Measurements on MoSSe (Janus 1H monolayer, P3m1) find an optical gap of 1.75 eV (monolayer, 77 K, photoluminescence). According to r²SCAN+D3(BJ), MoSSe (space group P3m1, No. 156) has a calculated widest DOS gap near the Fermi level E_F of 0.632 eV and a calculated E_LUMO − E_HOMO of 0.632 eV.